Crystal & Symmetry & System & expt. & Functional & Remark & Result \\
\hline
rubidium fluorosulfite & P2₁/m & -1% (001) biaxial strain & - & HSE06@PBE & - & calculated energy gap 5.71 eV \\
cubic barium zirconate & - & - & - & AM05 & doubtful & directionally averaged hole effective mass (harmonic mean) 1.181 mₑ \\
rutile manganese dioxide & - & [110] axis strained by +2.25%, remaining dimensions unchanged & - & GGA-PBEsol & doubtful & total energy per atom referenced to zero strain 6.968 meV per atom \\
MgZnO2 & P3m1 & -1.5% biaxial strain in the (0001) plane & - & GGA-PBE & - & lowest Γ-point phonon frequency excluding acoustic modes (imaginary reported as negative) 125.5 cm^-1; ⟨ε∞⟩ 3.735; direction-averaged n(0) 1.933 \\
zinc germanium nitride & R3m & pressurized to 5 GPa & - & PET-MAD-S 1.6 (machine-learned potential) & - & lowest Γ-point phonon frequency excluding acoustic modes (imaginary reported as negative) 132.0 cm^-1 \\
Al₄PAs₂Sb & R3m & uniaxial strain ∥ [0001]: +0.5% & - & r²SCAN & - & V/N 23.9 Å³/atom \\
niobium pentoxide & I4/mmm & - & Nb2O5 (orthorhombic T-phase, Pbam): band gap = 3.42 eV (powder, UV-vis spectroscopy) & r²SCAN & - & calculated Eg^dir 1.428 eV \\
Co₃Bi₂P₂ & C2/m & - & - & MACE-MPA-0 (machine-learned potential) & - & V/N 16.9 Å³/atom \\